Simulation summary

| formula | space group | system | functional | remark | result | experimental value |
|---|---|---|---|---|---|---|
| NbWAl | Imma | - | LDA (VWN) | - | electronic DOS in a window of about ±0.2 eV centered on the Fermi energy 0.657 states/eV per atom | - |
| Hf2TiS4Se2 | P3m1 | on the lattice of Hf2SnS4Se2 | PBEsol+DMFT | - | max. long-lived d moment (PM state) 0.066 μB; maximum short-time (τ = 0) d-shell moment 1.425 μB | - |
| Ba4Tl3InBi4 | Cm | - | PET-OMat-S (machine-learned potential) | without LO-TO splitting | highest-frequency Γ mode without LO–TO splitting 104 cm-1 | - |
| ZnMg3SeS3 | Pmm2 | - | PBEsol | - | average volume per atom 23 A^3/atom | - |
| ordered InTe0.5Se0.5 | Cm | +3% axial strain in the [010] direction | optB88-vdW | doubtful: it relaxed to a cell whose proportions differ from the given one's by over 8% | energy relative to the unstrained structure 3.185 meV per atom; uniaxial tensile stress (negative in compression) 1.115 GPa | - |
| HfNb2N | P4/nmm | +3% biaxial strain in the (001) plane | OFR2 | - | calculated band-gap energy 0.0 eV | - |
| SiSe2 | Pa-3 | - | r2SCAN | - | lowest zone-center optical phonon frequency (negative if imaginary) 52.65 cm-1 | - |
| Pt | Fm-3m | - | PBEsol | - | electronic DOS in a window of about ±0.2 eV centered on the Fermi energy 1.803 states/eV per atom; Fermi velocity averaged over the Fermi surface 4.336 10⁵ m/s; ħω_p (directional average) 8.882 eV; ρ × λ (directional average) 3.454 10⁻¹⁶ Ω m² | plasma energy 5.15 eV (Drude fit by eye to infrared optical constants) |
| LaRh2B2O | I4/mmm | [110]–[001] shear strain: +3% | PBEsol+DMFT | - | max. long-lived d moment (PM state) 0.000 μB; maximum short-time (τ = 0) d-shell moment 1.242 μB; quasiparticle mass renormalization 1.026 | - |
| HfSiO4 | I41/amd | - | MS1 | - | calculated band-gap energy 5.8 eV | HfSiO4 (amorphous): band gap 6.0 eV |
| RbLi7O4 | P-43m | - | MGGAC | - | hole effective mass mh* harmonically averaged over directions 2.494 mₑ | - |
| HfTiCu | I4mm | -1.5% axial strain in the [100] direction | PET-OMat-S (machine-learned potential) | - | average volume per atom 17 A^3/atom | - |